Task: estimate the DFT-r2SCAN result for FeIr2Sn3 (Cmmm, orthorhombic).
Answer: calculated energy gap 0.0 eV

Q: What does DFT-PBEsol give for SiGeN2O (P2_1, monoclinic)?
A: The unit-cell parameter a is 5.372 Å, the cell parameter along the b axis is 4.987 Å, the lattice constant c is 5.390 Å, the D_calc is 3.725 g/cm^3, the average nearest-neighbor distance ⟨d_NN⟩ is 1.699 Å and the β (conventional cell) is 116.7 degrees.

Q: What does revPBE give for Li4Au2SiSn (R3m, rhombohedral)?
A: The average volume per atom is 16 Å3/atom.

Q: What does DFT-PBE give for ordered CdSe0.5Te0.5 (P3m1, trigonal) (+3% biaxial strain in the (0001) plane, other dimensions held)?
A: The mean in-plane stress (negative in compression) is 2.343 GPa.

Task: estimate the DFT (LDA) result for VWS3Se (P3m1, trigonal).
Answer: net magnetic moment μ 0.0 Bohr magnetons per atom

Task: estimate the DFT-PBE result for TiAgAl2 (P4/mmm, tetragonal) (at 6 GPa).
Answer: DOS within ~0.2 eV of E_F 0.475 states/eV per atom and Fermi velocity averaged over the Fermi surface 4.598 10⁵ m/s

Q: What does MACE-MPA-0 (machine-learned potential) give for ZrP2 (Pnma, orthorhombic) (+2% uniaxial strain along [010])?
A: The strain-induced change in total energy is 4.068 meV per atom and the uniaxial stress σ (positive in tension) is 4.008 GPa.

Task: estimate the DFT-PBEsol result for H2CdGeO4 (Pm, monoclinic) (-2% biaxial strain in the (001) plane).
Answer: unit-cell parameter a 4.483 Å, cell parameter along the b axis 2.980 Å, lattice constant c 5.218 Å, D_calc 5.983 g/cm^3, average nearest-neighbor distance ⟨d_NN⟩ 1.395 Å and shortest H–neighbor distance in the first coordination shell 1.088 Å

Task: estimate the DFT-PBE result for MnLi2Sn (Fm-3m).
Answer: wavenumber of the lowest-lying optical phonon at the Brillouin zone centre (negative if imaginary) 112.9 cm^-1

Task: estimate the DFT-r2SCAN result for Ti4Ta2CN (P-3m1, trigonal).
Answer: average volume per atom 14 Å3/atom

Task: estimate the GFN1-xTB (tight binding) result for Si2C3 (I-4m2, tetragonal) (-2.4% uniaxial strain along [001]) (remark: doubtful).
Answer: m_h* (harmonic average over directions) 1.043 mₑ

Task: estimate the PET-MAD-S 1.6 (machine-learned potential) result for TiTaAl6 (P4/mmm, tetragonal) (+1% biaxial strain in the (001) plane, other dimensions held).
Answer: strain-induced change in total energy 2.863 meV per atom and mean in-plane stress (negative in compression) 2.866 GPa

Q: What does DFT-r2SCAN give for Sc2InAlO6 (P-6m2, hexagonal) (at 16 GPa)?
A: The calculated minimum direct energy gap is 3.960 eV.

Task: estimate the PET-MAD-S 1.6 (machine-learned potential) result for TiNbAl6 (P4/mmm, tetragonal).
Answer: heat of formation -0.5 eV/atom

Q: What does PET-OMAD-S+D3(BJ) (machine-learned potential) give for ZrPCl (P3m1, trigonal) (-2.4% biaxial strain in the (0001) plane) (remark: without LO-TO splitting)?
A: The top zone-centre optical mode is 361 cm^-1.

Q: What does PBE+D3(BJ) give for InGaSe2 (R3m) (+1% biaxial strain in the (0001) plane) (remark: without LO-TO splitting)?
A: The top zone-centre optical mode is 263 cm^-1.

Task: estimate the PET-OMAD-S (machine-learned potential) result for ordered Ta0.5Nb0.5Bi (Cm, monoclinic).
Answer: average volume per atom 22 Å3/atom

Q: What does DFT-PBE give for GeWO5 (Pmma, orthorhombic) (+1.5% uniaxial strain along [100])?
A: The unit-cell parameter a is 6.867 Å, the cell parameter along the b axis is 3.729 Å, the lattice constant c is 6.127 Å, the D_calc is 7.122 g/cm^3, the average nearest-neighbor distance ⟨d_NN⟩ is 1.900 Å and the shortest Ge–neighbor distance in the first coordination shell is 1.865 Å.

Q: What does PET-OMat-S (machine-learned potential) give for ordered Sc0.5In0.5N (R-3m, rhombohedral) (-0.8% biaxial strain in the (0001) plane)?
A: The average volume per atom is 12 Å3/atom.

Task: estimate the EDIP (force field) result for 8H-SiC (P63mc) (-4.5% uniaxial strain along [0001]).
Answer: strain-induced change in total energy 27.26 meV per atom and uniaxial stress σ (positive in tension) -18.43 GPa

Task: estimate the DFT-PBE result for Pb2HgSe2Te (Immm, orthorhombic) (remark: doubtful).
Answer: DOS within ~0.2 eV of E_F 0.278 states/eV per atom

Task: estimate the DFT (LDA) result for MgCdZn2O4 (C2, monoclinic) (Amm2 order).
Answer: average volume per atom 13 Å3/atom

Q: What does DFT-PBE give for Ti4Pt3NiSi8 (Pm, monoclinic) (+2% uniaxial strain along [001], other dimensions held)?
A: The DOS within ~0.4 eV of E_F is 0.597 states/eV per atom, the strain-induced change in total energy is 3.713 meV per atom and the uniaxial stress σ (positive in tension) is 3.650 GPa.

Task: estimate the AM05 result for fcc Li.
Answer: calculated energy gap 0.0 eV
Experimentally, Li (bcc, Im-3m) has a band gap of 0 eV (a metal, no gap).

Q: What does DFT-r2SCAN give for MoN (P6_3/mmc, hexagonal) (+1.6% biaxial strain in the (0001) plane, other dimensions held)?
A: The DOS within ~0.2 eV of E_F is 0.382 states/eV per atom, the strain-induced change in total energy is 12.91 meV per atom and the mean in-plane stress (negative in compression) is 12.54 GPa.

Q: What does DFT-r2SCAN give for CsMnI3 (P6_3/mmc, hexagonal) (-3.6% biaxial strain in the (0001) plane)?
A: The maximum spin magnetic moment on a single atom is 4.448 Bohr magnetons, the strain-induced change in total energy is 12.56 meV per atom and the mean in-plane stress (negative in compression) is -1.451 GPa.
As measured, unstrained CsMnI3 (P63/mmc) has an ordered moment of 3.7 μB (powder, for Mn, neutron diffraction).

Task: estimate the PBE+D3(BJ) result for TaW3S2Se6 (Pm) (+1.5% uniaxial strain along [001], other dimensions held).
Answer: calculated energy gap 0.0 eV

Task: estimate the DFT-PBEsol result for SnSi2Ge3 (I-4m2, tetragonal) (+1.5% biaxial strain in the (001) plane).
Answer: calculated energy gap 0.0 eV

Q: What does HSE06@PBE give for Na4SrTe2F2 (P4/mmm)?
A: The calculated energy gap is 1.4 eV.

Q: What does PET-OMAD-S (machine-learned potential) give for InP?
A: The average volume per atom is 25 Å3/atom.
In experiments on it, the volume is 25.41 Å³/atom (diffraction).

Q: What does DFT-PBE give for a sheet of NiO?
A: The E_vac − E_F is 4.9 eV.

Q: What does DFT-PBE give for tetragonal HfO2 (+1.5% biaxial strain in the (110) plane)?
A: The wavenumber of the lowest-lying optical phonon at the Brillouin zone centre (negative if imaginary) is -38.50 cm^-1 and the ε_∞ (isotropic average) is 4.995.
Experiment gives unstrained HfO2 (phase not stated) an electronic permittivity of 4 (refractive index squared).